First-principles data

Measurements on unstrained Y2Si2O7 (C2/m) find a volume of 12.91 Å³/atom (100 K, diffraction). When β-Y2Si2O7 (C2/m) (+1.5% uniaxial strain along [010]) is calculated with DFT-PBEsol, the volume is 13.0 Å³ per atom. When hcp gold is calculated with revPBE+D3(BJ), the mean density of states in a window of roughly ±0.2 eV centred on EF is 0.294 states/eV per atom and the average Fermi velocity is 13.07 10⁵ m/s.